Calculated properties

| compound | symmetry | system | theory | result | experimental value |
|---|---|---|---|---|---|
| AgBeP | P4/nmm | - | PBE | lattice constant a 3.706 Å; lattice constant c 6.429 Å; density 5.560 g/cm³; mean distance to the nearest neighbour 2.349 Å; mean distance from Ag to its 9 nearest neighbours 2.882 Å | - |
| Ge3Si3N8 | P-6 | S substituting for N (next to 3 Si), 1 in 16 | PBE | lattice constant a 8.135 Å; lattice constant c 3.020 Å; mean distance from the doped site to its 3 nearest neighbours 2.151 Å; change in volume per atom 6.392 % | - |
| AgTlTe | Pnma | - | r2SCAN | lattice constant a 8.782 Å; lattice constant b 4.912 Å; lattice constant c 7.929 Å | a = 8.775, b = 4.867, c = 7.763 Å (diffraction, on the paper's own axes) |
| zinc oxide | Imm2 | nitrogen at the oxygen position, -4.5% equibiaxial strain parallel to (110), N doping level 25% | PBEsol | lattice constant a 3.078 Å; lattice constant b 3.362 Å; lattice constant c 4.353 Å; mean distance from the doped site to its 4 nearest neighbours 1.908 Å; change in volume per atom -0.241 % | - |
| ordered SnS₀.₇₅Se₀.₂₅ | Imm2 | - | rev-vdW-DF2 | lattice constant a 4.134 Å; lattice constant b 8.292 Å; lattice constant c 11.60 Å | - |
| ordered Ga₀.₆Al₀.₄As₀.₈Sb₀.₂ | Cm | - | PBEsol | lattice constant a 7.065 Å; lattice constant b 4.082 Å; lattice constant c 16.86 Å | - |
| Pt₃SSe₅ | - | phosphorus at the sulfur position in a sheet, substitution level 1/4 | PBEsol | lattice constant a 6.376 Å; height between the outermost atoms 2.665 Å; mean distance from the doped site to its 3 nearest neighbours 2.327 Å; change in area per atom 0.549 % | - |
| D022 NbNi₃ | - | - | PBEsol | lattice constant a 3.589 Å; lattice constant c 7.385 Å; density 9.389 g/cm³; mean distance to the nearest neighbour 2.538 Å; shortest distance between two atoms 2.538 Å | a = 3.62, c = 7.41 Å (D022) |